Compound & Space group & System & Functional & Remark & Volume per atom [Å3/atom] & experimental value \\
\hline
rhombohedral Sc$_{8}$ZrN$_{6}$ & R-3 & at p = 3 GPa & MACE-MPA-0 (machine-learned potential) & - & 14.0 & - \\
trigonal Pb$_{3}$ZnSeTe$_{3}$ & P3m1 & - & PBEsol & - & 37.7 & - \\
tetragonal Co$_{4}$Pd$_{4}$PtRu$_{4}$ & I4/m & - & PBEsol & - & 13.0 & - \\
rhombohedral Ca$_{3}$SeO$_{6}$ & R-3 & - & LDA & - & 11.7 & - \\
monoclinic Cu$_{3}$AuAg$_{2}$Zn$_{8}$ & Pm & at p = 10 GPa & r2SCAN & doubtful: the cell's symmetry or starting geometry may have kept it from a lower structure & 13.3 & - \\
monoclinic HfZrTaSe$_{6}$ & Cm & - & HSE06+D3(BJ) & - & 22.3 & - \\
monoclinic ULi2Se3 & C2/m & - & SevenNet-0 (machine-learned potential) & - & 22.8 & - \\
hexagonal W$_{3}$GaC$_{2}$ & P6$_{3}$/mmc & at p = 8 GPa & PBEsol & - & 11.9 & - \\
tetragonal ordered Mg$_{0.2}$Hg$_{0.4}$Zn$_{0.4}$Se & I-4m2 & - & PBEsol & - & 25.6 & - \\
tetragonal FeCo$_{8}$ & I4/mmm & - & PBEsol & - & 10.5 & - \\
AlInGa2PSb3 & P1 & P1 order with 50% unlike pairs & PBEsol & - & 27.9 & - \\
Mn7Co & R-3m & - & r2SCAN & doubtful & 14.8 & - \\
orthorhombic PdAl & Cmcm & - & PET-MAD-S 1.6 (machine-learned potential) & - & 14.9 & - \\
NaP3O8 & C2/m & - & HSE06 & - & 11.5 & - \\
tetragonal ordered ZrIn$_{0.5}$Al$_{0.375}$Ga$_{0.125}$ & I4/mmm & - & PET-OMat-S (machine-learned potential) & - & 20.7 & - \\
tetragonal Pd$_{2}$Au$_{2}$Al & I4/mmm & - & r2SCAN & - & 15.6 & - \\
Ta5Ni & C2/m & - & PET-OMat-S (machine-learned potential) & - & 17.1 & - \\
cubic CaLaAuGa & F-43m & - & PET-OMAD-S (machine-learned potential) & - & 24.5 & - \\
YCuTe2 & C2/m & - & HSE12s & - & 28.5 & - \\
rhombohedral TcCuF$_{6}$ & R-3 & +1.5% (0001) biaxial strain & SevenNet-0 (machine-learned potential) & - & 14.5 & - \\
UReB3 & P63/mmc & - & r2SCAN & - & 11.3 & volume 11.40 Å³/atom (diffraction) \\
tetragonal TeO$_{2}$F$_{2}$ & P4/mmm & - & rev-vdW-DF2 & - & 18.5 & - \\
β′-TaRu & - & at p = 12 GPa & MS-B86bl & - & 15.0 & TaRu (P4/mmm) at ambient pressure: volume 15.79 Å³/atom (diffraction) \\
monoclinic C$_{7}$H$_{3}$F$_{2}$N & P2$_{1}$/m & - & r2SCAN+D3(BJ) & - & 11.3 & volume 11.80 Å³/atom (172 K, diffraction) \\
rhombohedral Ca$_{4}$HgSn$_{2}$ & R-3m & - & r2SCAN & - & 31.4 & - \\
HgMnH6 & C2/m & - & rev-vdW-DF2 & - & 10.2 & - \\
orthorhombic SnP (tin monophosphide) & Cmc2$_{1}$ & - & rev-vdW-DF2 & - & 26.4 & - \\
trigonal Ta$_{2}$IrO$_{6}$ & P-3m1 & - & rMS-RPBEl & - & 10.6 & - \\
tetragonal Hf$_{2}$Pt$_{2}$Co$_{2}$ZnGa & P-4m2 & at p = 1.5 GPa & MACE-MPA-0 (machine-learned potential) & - & 15.0 & - \\
triclinic Ge$_{2}$BiSbTe$_{5}$ & P1 & - & PBEsol & - & 30.7 & - \\
rhombohedral TaCoSi & R-3m & - & r2SCAN-L & - & 15.2 & - \\
cubic TaNi & Pm-3m & - & PBEsol & - & 14.0 & - \\